Calculated properties

formula, symmetry, system, method, remark, result, observed
tin, No. 63, "(001)-plane biaxial strain: +3%, cell clamped out of plane", GFN1-xTB (tight binding), -, ΔE vs. the undeformed cell 23.02 meV atom⁻¹; avg. in-plane stress (+ = tension) 3.100 GPa, -
zinc sulphide, No. 156, -, LAK, doubtful: it includes the strain energy of another functional's geometry, enthalpy of formation -1.12 eV per atom, "ZnS (sphalerite, F-43m): formation enthalpy = -202.9 kJ/mol (298 K)"
TaMo2, No. 227, -, PET-OMat-S (machine-learned potential), -, lowest ω_opt(Γ) (< 0 if imaginary) 110.2 cm-1, -
TiVCr2N4, Pmm2, -, PBEsol, doubtful, enthalpy of formation -1.08 eV per atom, -
Nb8Al, No. 12, -, SevenNet-0 (machine-learned potential), -, enthalpy of formation -0.05 eV per atom, -
SiS2, Pa-3, -, PET-MAD-S 1.6 (machine-learned potential), doubtful: it includes the strain energy of another functional's geometry, energy per atom referenced to the P6322 structure 268.2 meV atom⁻¹, -
ordered In0.3Ga0.3Al0.4P0.6As0.4, No. 8, at the lattice parameters of In3Ga3Al4P6Sb4, r2SCAN, -, computed Eg (direct) 0.771 eV, -
W2TiTa2C5, No. 160, -, PBEsol, -, ρ_calc 13.29 g/cm³; average nearest-neighbour interatomic distance 2.181 Å; unit cell dimension a 3.093 Å; lattice constant c 37.91 Å; W-site bond length averaged over the 6 nearest neighbours 2.179 Å, -
Ru2NiAl, No. 225, -0.5% (001) biaxial strain, PBEsol, -, mean atomic volume 12.6 Å^3/atom, -
HFeOSe, No. 6, -2% (010) biaxial strain, PBEsol, -, density of states within about 0.2 eV of the Fermi energy 0.475 states/eV per atom; highest spin magnetic moment among all atomic sites 2.792 Bohr magnetons; ΔE vs. the undeformed cell 2.792 meV atom⁻¹; avg. in-plane stress (+ = tension) -1.681 GPa, -
Zr2Nb3CrN6, No. 156, ferromagnetic order, PBEsol, -, unit cell dimension a 3.118 Å; lattice constant c 15.04 Å; ρ_calc 7.834 g/cm³; average nearest-neighbour interatomic distance 2.173 Å, -
Ag2SnSe2Te, No. 36, P = 1.5 GPa, PBEsol, -, mean atomic volume 27.8 Å^3/atom, -
La3Rh2CdGa2, No. 38, -, HSE06, -, computed band-gap energy 0.00 eV, -
orthorhombic silicon diselenide, -, +3% (001) biaxial strain, r2SCAN+D3(BJ), -, computed Eg (direct) 2.387 eV, -
BaMoS4, No. 88, +2.4% (001) biaxial strain, PET-OMat-S (machine-learned potential), -, ΔE vs. the undeformed cell 3.898 meV atom⁻¹; avg. in-plane stress (+ = tension) 0.864 GPa, -
TiPtSi2, Pmmm, -3% uniaxial strain along [010], PBEsol, -, density of states within about 0.2 eV of the Fermi energy 0.538 states/eV per atom; average vF 4.753 10⁵ m/s; ΔE vs. the undeformed cell 1.816 meV atom⁻¹; applied uniaxial stress (σ > 0 for tension) -1.170 GPa, -
NbIr2, No. 227, -, HSE12, -, computed band-gap energy 0.00 eV, -
MnRhCoSi, No. 216, -, MACE-MPA-0 (machine-learned potential), -, longitudinal sound velocity vl (polycrystalline) 6.034 km/s; vt (polycrystal) 2.903 km/s; Debye temperature from elastic constants 419.9 K, -
Nb2Cr3, I4/mmm, -, SevenNet-0 (machine-learned potential), without LO-TO splitting, top zone-centre optical mode 222 cm-1, -
FeGaO3, P63/mmc, spins 90° spiral, LDA+U, -, magnetization M 0.00 μB per atom, "FeGaO3 (orthorhombic Pc2_1n, Pna21): saturation moment per atom = 0.09 μB (ceramic, 5 K, vibrating sample magnetometry)"
Mg3VAl9Si5, No. 189, -, PBE, -, enthalpy of formation -0.01 eV per atom, -
Ca4SbS2Cl, No. 139, -, PET-OMAD-S (machine-learned potential), -, lowest ω_opt(Γ) (< 0 if imaginary) 65.64 cm-1, -
AuBiF6, No. 225, -, LAK, -, density of states within about 0.2 eV of the Fermi energy 0.468 states/eV per atom, -
YSc2GaN4, No. 8, -, PET-OMat-S (machine-learned potential), -, enthalpy of formation -1.37 eV per atom, -
Ag2CdSnSSe3, Cm, -, PBEsol, -, mean atomic volume 26.3 Å^3/atom, -
Pd8AuGe2, No. 12, -, r2SCAN, -, mean atomic volume 15.3 Å^3/atom, -
Ag3HfF7, Cm, +1.2% uniaxial strain along [100], r2SCAN, -, electron effective mass 0.65 m_0, -
Y3Co3Sn, No. 63, -, AM05, -, density of states within about 0.4 eV of the Fermi energy 1.004 states/eV per atom; spin polarization near the Fermi level -8.72 %; highest spin magnetic moment among all atomic sites 0.456 Bohr magnetons, -
Pt10InPb, No. 47, -, PBEsol, -, bulk modulus B0 234 GPa, -
HgAl4As4Se, No. 160, at the lattice parameters of HgGa4As4Se, SCAN, -, electron effective mass 0.12 m_0, -
Co3AgAl4, P4/mmm, at 1.5 GPa, HSE12s, -, mean atomic volume 12.3 Å^3/atom, -
sodium manganese dioxide, No. 13, +1.5% uniaxial strain parallel to [001], PBEsol, -, unit cell dimension a 2.833 Å; unit cell dimension b 6.278 Å; lattice constant c 5.622 Å; ρ_calc 4.255 g/cm³; average nearest-neighbour interatomic distance 2.011 Å; shortest Mn–X distance (X in the first shell) 1.903 Å, "unstrained NaMnO2 (β, Pmmn): density = 4.2 g/cm³"